Simulation summary

antimony trioxide (Cc) by r2SCAN+rVV10 -> atomic volume 16.3 Å³ per atom; vs experiment: Sb2O3 (Fd-3m): volume 17.17 Å³/atom (diffraction)
NaBi(CO₃)₂ (Pmc2₁) by HSE06 -> atomic volume 12.2 Å³ per atom
Na₃AuN₄ (P3̄m1) by r2SCAN -> atomic volume 15.0 Å³ per atom
Ag5AlO2 (P-3m1) by r2SCAN -> atomic volume 14.1 Å³ per atom
SrP3 (C2/m) by r2SCAN -> atomic volume 22.3 Å³ per atom
Pa5Sb4 (P63/mcm) by r2SCAN+rVV10 -> atomic volume 25.5 Å³ per atom
Y₃Sc₄Pb₃C₂ (I4/mmm) by r2SCAN -> atomic volume 22.2 Å³ per atom
T2-MgAl₂C₂ by r2SCAN+rVV10 -> atomic volume 11.3 Å³ per atom; vs experiment: volume 11.49 Å³/atom (298 K, diffraction)
cubic cesium lithium molybdate by r2SCAN+rVV10 -> atomic volume 20.9 Å³ per atom
ReB2-type RuB2 (P63/mmc) by r2SCAN -> atomic volume 8.9 Å³ per atom; vs experiment: RuB2 (Pmmn): volume 8.97 Å³/atom (diffraction)
Cs₃Li₃BiSb (R3m) by r2SCAN -> atomic volume 41.0 Å³ per atom
Th₂ReN₃ (Immm) by r2SCAN+rVV10 -> atomic volume 14.9 Å³ per atom